{"compound": "CaTi2O4-type magnesium aluminate", "method": "r²SCAN", "lattice parameter a [angstrom]": 2.775, "b-axis lattice constant [angstrom]": 9.170, "c lattice constant [angstrom]": 9.372, "calculated density [g cm⁻³]": 3.962, "average nearest-neighbor distance [angstrom]": 1.899, "lab value": "a = 2.798, b = 9.253, c = 9.446 Å (single crystal, single-crystal X-ray diffraction, on the paper's own axes); MgAl2O4 (Fd-3m): density 3.6 g/cm³"}
{"compound": "HfI6K2", "space_group": "R-3, rhombohedral", "method": "TASK", "hole eff. mass (directional harmonic avg.) [m0]": 0.697}
{"compound": "C2LaNSc2", "space_group": "P-3m1, trigonal", "method": "r²SCAN", "cell volume per atom [Å³ per atom]": 14.5}
{"compound": "SrMg5Te6", "space_group": "C2/m", "method": "MACE-MPA-0 (machine-learned potential)", "E_form [eV atom⁻¹]": -0.96}
{"compound": "Ge4PdPt3Ti4", "space_group": "P-43m, cubic", "method": "HSE", "cell volume per atom [Å³ per atom]": 17.3}
{"compound": "BiCrO3", "space_group": "R-3c", "method": "WC", "remark": "not the ground state", "cell volume per atom [Å³ per atom]": 11.5, "lab value": "BiCrO3 (C2/c): volume 11.77 Å³/atom (80 K, diffraction)"}
{"compound": "niobium iron antimonide half-Heusler", "method": "HSE", "calculated direct band gap [eV]": 2.134}
{"compound": "Ba2Sb", "space_group": "I4/mmm, tetragonal", "system": "ε = -1.5% along [110], all other strain components zero", "method": "r²SCAN", "remark": "doubtful", "DOS within ~0.2 eV of EF [states/eV per atom]": 0.465}
{"compound": "magnesium boron nitride (Mg3BN3)", "space_group": "P4/mmm, tetragonal", "system": "under an applied pressure of 16 GPa", "method": "r²SCANh", "calculated band gap [eV]": 1.23}
{"compound": "CuGeY", "space_group": "P6_3mc, hexagonal", "method": "r²SCAN", "remark": "doubtful", "cell volume per atom [Å³ per atom]": 19.1}
{"compound": "OPb5Sb2Te", "space_group": "P4/mmm, tetragonal", "method": "GGA-PBEsol", "remark": "without LO-TO splitting", "top zone-centre optical mode [cm-1]": 184}
{"compound": "CaCd2Se4Zn", "space_group": "R3m, rhombohedral", "method": "DD-r²SCANH", "calculated band gap [eV]": 2.29}